Compound	Space group	Method	Remark	Volume [Å3/atom]	experiment
CsCl-type TlBr	Pm-3m	r2SCAN0	-	32.0	volume 31.52 Å³/atom (diffraction)
orthorhombic perovskite OsNaO3	-	HSE06+D3	-	10.6	-
intermetallic Mg2Cu	Fddd, No. 70	DFT (PBE)	-	18.2	volume 18.22 Å³/atom (diffraction)
hcp Hf	P63/mmc	PBE0	-	22.8	volume 22.35 Å³/atom (diffraction)
Pb4(BO3)2(SO4)	P21/c	r2SCAN+rVV10	-	14.3	volume 14.55 Å³/atom (294 K, diffraction)
Tl2Te3	Cc	r2SCAN+D3	D3 may have made this false	36.7	volume 32.91 Å³/atom (diffraction)
TbInO3	P63cm	MS2	-	14.0	volume 14.14 Å³/atom (273 K, diffraction)
CuBaSF	P4/nmm, No. 129	PBE0	-	19.1	-
aluminum vanadium sulfide AlV4S8	F-43m, No. 216	PBE+D3	-	16.6	-
thallium mercury telluride Tl2Hg3Te4	C2/c, No. 15	optB88-vdW	-	33.6	volume 31.42 Å³/atom (293 K, diffraction)
B1 MgS	-	r2SCAN+rVV10	-	17.5	volume 17.61 Å³/atom (diffraction)
Ba2V2Te2O11	P21/m	optB88-vdW	-	16.3	volume 16.18 Å³/atom (293 K, diffraction)
Mg10Si3O18H4	Pnn2, No. 34	vdW-DF3-opt2	-	9.0	volume 8.94 Å³/atom (diffraction)
europium palladium silicide EuPd2Si2	I4/mmm, No. 139	revPBE	-	18.3	-
YbKSiS4	P21, No. 4	revTPSS	-	25.0	volume 24.10 Å³/atom (298 K, diffraction)
cotunnite-type SrH2	Pnma	vdW-DF-cx	-	14.5	volume 14.93 Å³/atom (293 K, diffraction)
sulvanite NbCu3Se4	-	rVV10	-	23.2	-
lakargiite (ZrCaO3)	-	optB88-vdW	-	13.0	volume 12.87 Å³/atom (diffraction)
intermetallic LuPd3	Pm-3m, No. 221	DFT (r2SCAN)	-	16.9	volume 16.43 Å³/atom (diffraction)
ruthenium manganese germanide Ru2MnGe	Fm-3m, No. 225	r2SCAN0	-	13.3	-
intermetallic MnGa4	Im-3m, No. 229	DFT (PBEsol)	-	16.7	-
MoSi2-type CuHf2	-	DFT (r2SCAN)	-	18.5	volume 18.64 Å³/atom (diffraction)
cesium mercury sulfide Cs2Hg6S7	P42nm, No. 102	BEEF-vdW	-	30.1	volume 27.62 Å³/atom (215 K, diffraction)
osmium germanide OsGe2	C2/m, No. 12	r2SCAN-L	-	15.9	-